First-principles data

GGA-PBEsol run on SrRuIrSi2 (I-4m2) finished: lowest optical phonon at the zone centre (negative if imaginary) = 133.9 cm⁻¹, resistivity from phonons at 300 K (in the basal plane) = 24.24 μΩ cm, resistivity from phonons at 300 K (along c) = 13.14 μΩ cm, electron-phonon coupling constant λ = 0.273, electrons' mean free path at 300 K = 8.910 nm
r²SCAN run on epsilon-Ti2N (P4_2/mnm, tetragonal), -3% biaxial (110) strain at constant perpendicular cell length finished: lowest optical phonon at the zone centre (negative if imaginary) = 53.71 cm⁻¹
MACE-MPA-0 (machine-learned potential) run on Sc2WC2 (C2/c, monoclinic) finished: lowest optical phonon at the zone centre (negative if imaginary) = 112.1 cm⁻¹
r²SCAN run on Be2CdHgTe4 (I-4, tetragonal) finished: lowest optical phonon at the zone centre (negative if imaginary) = 40.38 cm⁻¹
GGA-PBEsol run on NiCuTe (F-43m, cubic), at 5 GPa finished: lowest optical phonon at the zone centre (negative if imaginary) = 140.8 cm⁻¹
GGA-PBEsol run on PdAuSn4 (P4/mmm) finished: lowest optical phonon at the zone centre (negative if imaginary) = 41.75 cm⁻¹, resistivity from phonons at 300 K (in the basal plane) = 16.94 μΩ cm, resistivity from phonons at 300 K (along c) = 15.15 μΩ cm, electron-phonon coupling constant λ = 0.568, electrons' mean free path at 300 K = 7.481 nm
GGA-PBEsol run on CdSc2O4 (P-42m, tetragonal) finished: lowest optical phonon at the zone centre (negative if imaginary) = 102.8 cm⁻¹, mean electronic relative permittivity = 3.762, long-wavelength refractive index (mean over directions) = 1.940
HSE run on CrB-type YSi, uniaxial strain ε = -3% along [010] finished: lowest optical phonon at the zone centre (negative if imaginary) = 160.1 cm⁻¹
HSE run on ZrGe (Pnma, orthorhombic) finished: lowest optical phonon at the zone centre (negative if imaginary) = 106.3 cm⁻¹
GGA-PBEsol run on Cs2Ga2BrCl5 (P1), +1% biaxial strain in the (001) plane finished: lowest optical phonon at the zone centre (negative if imaginary) = 29.91 cm⁻¹, mean electronic relative permittivity = 2.786, long-wavelength refractive index (mean over directions) = 1.669
PET-OMat-S (machine-learned potential) run on ordered Sn0.8Ge0.2Te (I4, tetragonal) finished: lowest optical phonon at the zone centre (negative if imaginary) = -32.85 cm⁻¹
GGA-PBEsol run on CdCN2 (I-42d, tetragonal), lattice fixed to that of ZnCN2 finished: lowest optical phonon at the zone centre (negative if imaginary) = -79.41 cm⁻¹, long-wavelength refractive index (mean over directions) = 2.076, birefringence (extraordinary less ordinary index) = 0.385
r²SCAN run on BC8 Si, +0.5% (110) biaxial strain (remark: metallic, and in good metals electrons carry most of the heat; the lattice part leaves out scattering by electrons, so may be too high) finished: lowest optical phonon at the zone centre (negative if imaginary) = 174.6 cm⁻¹, mean lattice thermal conductivity at 300 K = 36.43 W/(m K), mean lattice thermal conductivity at 300 K with a single isotope of each element = 37.68 W/(m K); vs measured: unstrained Si (Ia-3): thermal conductivity 20 W/(m K) (polycrystal, 300 K, measured total)
PET-MAD-S 1.6 (machine-learned potential) run on Ti3WRu4 (Pmmm) finished: lowest optical phonon at the zone centre (negative if imaginary) = 84.52 cm⁻¹
r²SCAN run on LaNi2Ga2 (I4/mmm, tetragonal), lattice fixed to that of LaAg2Ga2 finished: lowest optical phonon at the zone centre (negative if imaginary) = -38.35 cm⁻¹
HISS run on La2InTe (P4/mmm, tetragonal) finished: lowest optical phonon at the zone centre (negative if imaginary) = 56.21 cm⁻¹
r²SCAN run on WRuAg2 (I-4m2, tetragonal) finished: lowest optical phonon at the zone centre (negative if imaginary) = 92.57 cm⁻¹
HISS run on Pd5AgTe (P4/mmm, tetragonal) finished: lowest optical phonon at the zone centre (negative if imaginary) = 88.63 cm⁻¹
GGA-PBEsol run on In2Ga4P3Sb3 (P3m1, trigonal) finished: lowest optical phonon at the zone centre (negative if imaginary) = 29.10 cm⁻¹
vdW-DF3-opt1 run on Hf3ZrN (Pm-3m, cubic) finished: lowest optical phonon at the zone centre (negative if imaginary) = 119.5 cm⁻¹
GGA-PBEsol run on Cd2HgZnTe4 (Pmm2, orthorhombic) finished: lowest optical phonon at the zone centre (negative if imaginary) = 23.63 cm⁻¹
MACE-MPA-0 (machine-learned potential) run on Zr6ZnAg (Pm-3, cubic) finished: lowest optical phonon at the zone centre (negative if imaginary) = 72.43 cm⁻¹
GGA-PBEsol run on Rb2I2BrCl (Cm) finished: lowest optical phonon at the zone centre (negative if imaginary) = 22.34 cm⁻¹, mean electronic relative permittivity = 3.445, long-wavelength refractive index (mean over directions) = 1.856
r²SCAN run on Hf2IrPd (I4/mmm, tetragonal) finished: lowest optical phonon at the zone centre (negative if imaginary) = 60.79 cm⁻¹